crystal; symmetry; system; observed; functional; calculated band-gap energy [eV]
Pb4CdS2Se3; No. 160; at a pressure of 2 GPa; -; r²SCAN; 0.71
Mo5CrN6; No. 12; with the lattice vectors of Hf5CrN6; -; optB86b-vdW; 0.00
SnSi5; No. 156; -; -; r²SCAN; 0.00
CoPdAu2In; No. 156; -; -; HSE06; 0.00
BiTe2Cl4; No. 2; -; -; HSE06+D3; 1.81
KPrS2; No. 166; +1.6% biaxial strain in (0001), no Poisson relaxation; -; GGA-PBEsol; 0.00
Ti3Rh6Fe2Co; No. 12; -; -; GGA-PBEsol; 0.00
tungsten diarsenide; No. 12; (001) biaxial strain, ε = +0.8%; -; GGA-PBEsol; 0.00
ordered Cd0.125Zn0.875Te; No. 156; -; -; B1WC; 1.85
Ca2Ir3Pb; R-3m; -; -; GGA-PBEsol; 0.00
HfZr2Pt2NiAl3; Imm2; -; -; HSE06; 0.00
Ga2S2Te; No. 109; under uniaxial strain of +1% in the [100] direction, other dimensions fixed; -; DSH; 3.49
In5Ga3As5Sb3; R3m; -1.2% biaxial strain in the (0001) plane; -; GGA-PBEsol; 0.00
KTlBr2; No. 166; -; -; SOGGA11-X; 5.64
Si2H12B2N2; No. 14; -; -; optB88-vdW; 4.17
Na3VTe4; No. 215; -; -; HSE06; 2.00
SiH8; No. 119; at a pressure of 1 GPa; -; GW (G0W0 from r2SCAN); 10.79
nickel disulfide; No. 186; -2.4% [11-20] uniaxial strain; unstrained NiS2 (cubic pyrite, Pa-3): band gap = 0.3 eV (300 K, optical studies); optB86b-vdW; 0.00
Lu2SbBi; R-3m; -; -; PBEsol+SOC; 0.00
C4HN5; P21/c; at 2 GPa; -; r2SCAN+D3(BJ)-ATM; 4.07
Cd2HfTiO6; No. 146; -; -; DSH; 5.40
C8H6N2O2S4; No. 2; at a pressure of 0.5 GPa; -; r2SCAN+D3(BJ); 1.22
NaScTe2; P63/mmc; -; NaScTe2 (R-3m): band gap = 1.2 eV (powder, optical absorption); HSE12s; 1.43
Sr2HfO4; I4/mmm; at 15 GPa; -; HSEsol; 5.23